We ran r²SCAN on AlSi2C2N (#36) and found that its energy of formation is -0.7 eV per atom. When Hf4NiB (#10) is calculated with r²SCAN, the energy of formation is -0.3 eV per atom. When CaCuMgVSe4 (#11) is calculated with r²SCAN, the density is 4.63 g/cm³, the energy above competing phases is 119 meV/atom and the cohesive energy is 4.01 eV/atom. We ran r2SCAN+rVV10 on Sc2SbTe5 (#6) and found that its net moment is 0.0 μB per atom. When Ru5PdGa6 (#71) is calculated with r²SCAN, the shear modulus is 102 GPa and the Young's modulus is 264 GPa. We ran r²SCAN on Ca3Mg2As2S2 (#160) and found that its net moment is 0.0 μB per atom. When ScAg2Ga (#225) is calculated with r2SCAN+rVV10, the density is 7.93 g/cm³, the cohesive energy is 3.69 eV/atom and the states at Fermi level is 0.34 per eV per atom. When MgVBe2 (Pmm2) is calculated with r²SCAN, the net moment is 0.1 μB per atom. When LaAlO3 (P-1) is calculated with r²SCAN, the density is 4.68 g/cm³, the energy above competing phases is 107 meV/atom and the cohesive energy is 6.72 eV/atom. Experimentally, LaAlO3 (rhombohedral perovskite, R-3c) has a density of 6.51 g/cm³. We ran r²SCAN on CoNi3 (P63/mmc) and found that its volume is 11 Å³ per atom. When Ta3CoB4 (#47) is calculated with r²SCAN, the volume is 10 Å³ per atom. We ran r2SCAN+U on Sc3MoO6 (#206) and found that its calculated least direct gap is 2.90 eV. We ran r2SCAN+U on vanadium(III) oxyfluoride (#19) and found that its net moment is 0.7 μB per atom. We ran r2SCAN+DMFT at 600 K with J = 0.55 eV and a fixed double counting on Y2MnRh4B4 (#69) (j: 0.55, double counting: fixed, bands: r2scan, kelvin: 600) and found that its magnetic ions' share of the states at the poorer edge of the gap by DMFT, taken as 0 if there is no gap or a wide band sets it is 0.00 %. When CuMnO2 (C2/m) is calculated with r²SCAN, the bulk modulus is 129 GPa. As measured, CuMnO2 (C2/m) has a bulk modulus of 116 GPa (monoclinic distorted delafossite, powder, synchrotron XRD in diamond anvil cell). We ran r2SCAN linear response on Mn2Cu (#70) (transition: Néel) and found that its Curie-Weiss temperature by linear response is -1777 K. We ran the RPA on formation and cohesion (on r2SCAN's orbitals) on SnS3 (P21/m) and found that its cohesive energy by the RPA is 3.23 eV per atom. We ran r²SCAN on MoRe4C3 (#187) and found that its shear modulus is 277 GPa and its Young's modulus is 677 GPa. We ran r²SCAN on the (100) face of silver indium disulfide (#227) and found that its ionization potential is 5.3 eV. We ran r2SCAN+rVV10 on MgS (P63/mmc) and found that its density is 2.23 g/cm³ and its cohesive energy is 4.08 eV/atom. Measurements on MgS (Fm-3m) find a cohesive energy of 739 kJ/mol, or 3.83 eV per atom (heats of formation). Measurements on MgS (cubic, Fm-3m) find a density of 2.68 g/cm³ (theoretical density). When FeCuC (#156) is calculated with r²SCAN (remark: the magnetic order is undecided), the net moment is 0.9 μB per atom. We ran r2SCAN+U on BaNi2HfO6 (#1) and found that its volume is 12 Å³ per atom. We ran r²SCAN on HfCuAg2 (#129) and found that its volume is 17 Å³ per atom. We ran r2SCAN+rVV10 on C5H4 (I-42m) and found that its shear modulus is 24 GPa and its Young's modulus is 60 GPa.